Calculated properties

Within LDA, PbCaZr2O6 (space group P4/mmm) (remark: doubtful) is found to have a hole effective mass m_h* harmonically averaged over directions of 1.474 m_0. Within GGA-PBEsol, In6Se7 (space group P21/m) is found to have a unit-cell parameter a of 9.395 Å, a lattice constant b of 4.065 Å, a unit cell dimension c of 17.47 Å, a ρ_calc of 6.287 g/cm³, a mean nearest-neighbour distance of 2.718 Å and a ∠(a, c) of the conventional cell of 100.6 deg. Experimentally, it has a = 9.433 Å (on the paper's own axes). GaAl2P3 (space group P3m1) was studied in GFN1-xTB (tight binding), where its mean atomic volume equals 21.8 Å^3/atom. 4H-BaRuO3 (space group P63/mmc) (+3% biaxial strain in the (0001) plane) was studied in GGA-PBEsol, where its (0001) out-of-plane strain equals -1.776 %. Within GGA-PBE, KLaBi (space group I4/mmm) (+4.5% shear strain between [001] and [100]) is found to have a DOS within ~0.2 eV of E_F of 0.637 states/eV per atom, an energy difference ΔE with respect to the unstrained lattice of 2.178 meV/atom and a τ_shear of 0.371 GPa. Ta3Sn (space group P63/mmc) (same cell size and shape as V3Sn) was studied in GGA-PBEsol, where its DOS within ~0.2 eV of E_F equals 0.875 states/eV per atom. Within PET-OMat-S (machine-learned potential), Ta2O5 (space group Pbam) (shear strain of +2.25% between the [010] and [100] directions) is found to have an energy difference ΔE with respect to the unstrained lattice of 0.631 meV/atom and a τ_shear of 0.481 GPa. skutterudite IrSb3 was studied in GGA-PBEsol (remark: without LO-TO splitting), where its highest optical phonon frequency at Γ equals 214 1/cm. Within GGA-PBE, a two-dimensional crystal of ordered W0.5Mo0.5Te2 (biaxial strain ε_∥ = -1.5%) (remark: doubtful) is found to have a DOS within ~0.2 eV of E_F of 0.208 states/eV per atom. AgCuPdIn (space group F-43m) was studied in GGA-PBEsol, where its DOS within ~0.2 eV of E_F equals 0.328 states/eV per atom, its mean magnitude of the group velocity on the Fermi surface equals 11.11 10⁵ m/s, its stiffness matrix element C11 equals 134.7 GPa, its stiffness matrix element C12 equals 138.8 GPa and its stiffness matrix element C44 equals 66.19 GPa. Within r²SCAN, Bi2RuFeO6 (space group C2/m) (pressurized to 3 GPa) is found to have a mean atomic volume of 12.4 Å^3/atom. Within SevenNet-0 (machine-learned potential), Mn4GaAlC2 (space group P-6m2) is found to have a softest optical mode frequency at q = 0 (negative if unstable) of 67.49 1/cm.